First-principles data

Experiment gives Ge (Fd-3m) a = 5.66 Å (diamond) and a density of 5.323 g/cm³ (diamond cubic, 293 K). DFT (PBE) predicts that germanium has a lattice constant a of 5.761 Å, a crystal density of 5.045 g cm⁻³, a ⟨d$_{NN}$⟩ of 2.495 Å and a mean bond length at the Ge site for 4-fold coordination of 2.495 Å. In experiments on TiO2 (P42/mnm), the ionisation energy is 7.36 eV (single crystal, (001) face, photoelectron spectroscopy). DFT (LDA) predicts that the (0 0 1) facet of baddeleyite-type titanium dioxide (P2$_1$/c) (10.0 Å film) has an ionization potential of 8.0 eV. DFT (PBEsol) predicts that the (11$\bar{2}$0) facet of Al$_3$P$_2$As (P3m1) (7.8 Å film) has an ionization potential of 5.6 eV. PET-MAD-S 1.6+D3(BJ) (machine-learned potential) gives a sheet of Sb2SSeTe (R3m) (3 layers thick) an energy of cleavage of 0.4 J m-2. DFT (PBEsol) predicts that a (10-10) film of KSnAs (about 7 Å thick, with Bi for the outermost As) has a ⟨d$_{NN}$⟩ of 2.935 Å, a vertical distance between the top and bottom atoms of 6.959 Å and a nearest-neighbour distance from a substitution site to the rest of the slab of 3.015 Å. DFT (PBEsol) predicts that the (11-20) surface of HgZnSSe (P3m1) (4.0 Å film) has a CBM depth below vacuum of 3.8 eV. PBE+D3(BJ) predicts that AlBP$_2$ (Imm2) has an atomic volume of 18 A^3/atom. BLYP gives the (11$\bar{2}$0) facet of MgAg (R$\bar{3}$m) (4.5 Å film) an electronic DOS in a window of about ±0.2 eV centered on the Fermi energy of 0.388 states/eV per atom. r2SCAN+rVV10 predicts that a neutral Nb vacancy (next to 2 C and 2 O) in Nb2CO2Se (P21) (24-atom cell, from the pure elements) (remark: doubtful: it includes the strain energy of another functional's geometry) has an E$_{form}$ of 4.1 eV. DFT (LDA) gives WNbSeSTe2 (P3m1) (remark: doubtful: it includes the strain energy of another functional's geometry) an energy relative to the composition-weighted average of WNbS$_2$Te$_2$ and WNbSe$_2$Te$_2$ in their P3m1 forms of 7.425 meV per atom. PET-OMAD-S (machine-learned potential) predicts that the (0 0 1) facet of NbAl$_{12}$ (Im$\bar{3}$) (7.6 Å film) has a surface energy per unit area of 1.2 J m-2. DFT (r2SCAN) predicts that K$_2$Pb$_3$P (R$\bar{3}$m) has a crystal density of 6.441 g cm⁻³, a ⟨d$_{NN}$⟩ of 3.343 Å, a lattice constant a of 6.522 Å, a c-axis length of 15.34 Å, a mean bond length at the Pb site for 6-fold coordination of 3.232 Å and a mean bond length at the P site for 6-fold coordination of 3.176 Å. Experiment gives BaSnO3 (Pm-3m) a bulk modulus of 146 GPa (cubic, ceramic). PET-OMat-S (machine-learned potential) gives cubic barium stannate a bulk modulus B of 133 GPa. PET-MAD-S 1.6 (machine-learned potential) predicts that the (0 1 0) facet of Bi$_3$SbSe$_2$Te$_4$ (Cm) (6.4 Å film) has a surface energy per unit area of 0.3 J m-2. DFT (PBE) gives L12 Ni3Pd (Pm-3m) an atomic volume of 12 A^3/atom. DFT (PBE) gives a sheet of lead sulfide a lattice constant a of 3.939 Å, a ⟨d$_{NN}$⟩ of 2.693 Å, a vertical distance between the top and bottom atoms of 1.442 Å and a mean bond length at the S site for 3-fold coordination of 2.693 Å. PET-MAD-S 1.6 (machine-learned potential) predicts that KSr2AsI2 (P-6m2) has an atomic volume of 38 A^3/atom. SevenNet-0 (machine-learned potential) gives the point defect V$_{Ge}^{×}$ in SnGeO$_4$ (P$\bar{3}$m1) (24-atom cell, from the pure elements) (remark: doubtful: it includes the strain energy of another functional's geometry) an E$_{form}$ of 8.9 eV. WC predicts that the point defect Nb$_{W}$ (next to 4 Mo and 4 W) in Ta$_2$W$_3$Mo$_2$ (Fmm2) (8.33% Nb) has an electronic DOS in a window of about ±0.4 eV centered on the Fermi energy of 0.535 states/eV per atom. DFT (PBE) predicts that TiSiO4 (Cmmm) has an aggregate shear-wave velocity V$_S$ of 5.911 km/s and a Debye temperature derived from elastic moduli of 928.5 K. DFT (PBE) gives the (11$\bar{2}$0) facet of TiNbC$_2$ (R$\bar{3}$m) (9.3 Å film) (remark: doubtful: it includes the strain energy of another functional's geometry) a surface energy per unit area of 3.3 J m-2. DFT (PBEsol) gives the (111) surface of Ag3Zn (Pm-3m) (9.2 Å film) a surface energy per unit area of 1.0 J m-2. DFT (PBEsol) gives the point defect Sn$_{As}$ in In$_2$PAs (P$\bar{4}$m2) (12.5% Sn) a computed HOMO-LUMO energy gap ΔE$_{HL}$ of 0.000 eV. HSE06@PBE predicts that wolframite indium niobate has a computed lowest direct bandgap of 5.149 eV.